DFT results

lanthanum titanium aluminum carbide La3Ti3Al2C2 [Fmmm]
functional: PET-MAD-S 1.6 (machine-learned potential)
remark: doubtful: the cell and its end members may not have kept one structure
energy of mixing from Ti3AlC and La3AlC in the Pm-3m structure: 289.1 meV/atom

strontium ruthenium oxide SrRu2O6 [P-31m]
functional: r2SCAN
lattice constant a: 5.258 Å
lattice constant c: 5.107 Å
density: 5.239 g/cm³
mean distance to the nearest neighbour: 1.996 Å
mean distance from Ru to its 6 nearest neighbours: 1.929 Å
experiment: a = 5.207, c = 5.222 Å (7.5 K, neutron powder diffraction)

B4P2AsSb [Amm2]
functional: r2SCAN
hole mass (harmonic mean over directions): 0.244 m_e

lanthanum yttrium oxide La2Y2O [P4/mmm]
functional: MACE-MPA-0 (machine-learned potential)
highest zone-centre vibration of the computed cell: 343.7 cm⁻¹

cobalt carbodiimide (CoCN2) [P63/mmc], (0001)-plane biaxial strain: -3%
functional: PBEsol
remark: without LO-TO splitting
highest zone-center phonon: 1930 cm⁻¹

hafnium zirconium bismuth phosphide Hf3ZrBi2P2 [P3m1]
functional: PET-OMAD-S (machine-learned potential)
volume: 21 Å³ per atom

RbKH2I4 [I222]
functional: PBEsol
remark: without LO-TO splitting
highest zone-center phonon: 896 cm⁻¹

strontium cobalt gold nitride Sr2CoAuN [P4/mmm]
functional: LDA
volume: 19 Å³ per atom

intermetallic Ca2AuBi [Fm-3m]
functional: PBEsol
volume: 26 Å³ per atom

SnSi5As8 [Pm]
functional: LDA
volume: 23 Å³ per atom

intermetallic ScZrCoZn [P4mm]
functional: PBEsol
magnetic moment: 0.1 μB per atom

cadmium zinc tungsten oxide CdZn3W4O16 [P2]
functional: r2SCAN+D3(BJ)-ATM
remark: doubtful: it includes the strain energy of another functional's geometry
formation energy: -2.1 eV per atom

TaVGa2 [Amm2], +1.6% biaxial strain in the (001) plane
functional: r2SCAN
remark: without LO-TO splitting
highest zone-center phonon: 301 cm⁻¹

intermetallic Ti3Ru2Au [P4/mmm]
functional: optB88-vdW
density of states within about 0.2 eV of the Fermi level: 0.853 states/eV per atom

La4S2TeSeH4 [C2/m], (001)-plane biaxial strain: +0.8%
functional: r2SCAN
static dielectric constant: 16

Ba2Ca2BiTe2Br [I4/mmm]
functional: AM05
remark: doubtful
electron effective mass: 0.35 electron masses

tetragonal hafnium oxide, at p = 5 GPa
functional: LDA
theoretical smallest direct gap: 4.684 eV
experiment: HfO2 (monoclinic, P21/c) at ambient pressure: smallest direct gap 5.61 eV (powder, 300 K, diffuse reflectance)

Li2CdGeSe2Te2 [C2]
functional: PBEsol
formation energy: -0.6 eV per atom

YNiZn4 [P-6m2]
functional: MACE-MPA-0 (machine-learned potential)
shear modulus (Hill average): 51.95 GPa
Young's modulus (Hill average): 131.0 GPa
elastic constant C11: 156.5 GPa
elastic constant C12: 63.33 GPa
elastic constant C13: 54.28 GPa
elastic constant C33: 166.5 GPa

niobium molybdenum silicide NbMo2Si6 [C222], (001)-plane biaxial strain: -1%
functional: SevenNet-0 (machine-learned potential)
energy relative to the unstrained cell: 1.828 meV/atom
mean in-plane stress, positive in tension: -2.146 GPa

MnHgS2 [Pmc21]
functional: r2SCAN+rVV10
remark: not the ground state
largest spin moment on one atom: 4.374 μB

MoSiB4 [P6/mmm]
functional: PBEsol
resistivity times mean free path, ρλ (in the basal plane): 6.043 10⁻¹⁶ Ω m²
resistivity times mean free path, ρλ (along c): 9.678 10⁻¹⁶ Ω m²
Poisson's ratio (Hill average): 0.277
longitudinal speed of sound in a polycrystal: 8.037 km/s
transverse speed of sound in a polycrystal: 4.462 km/s
elastic Debye temperature: 717.0 K

indium palladium arsenide InPd5As [P4/mmm]
functional: r2SCAN
formation energy: -0.5 eV per atom

magnesium cadmium zinc oxide Mg2CdZnO4 [P-4m2], +0.5% axial strain in the [001] direction
functional: SevenNet-0 (machine-learned potential)
volume: 13 Å³ per atom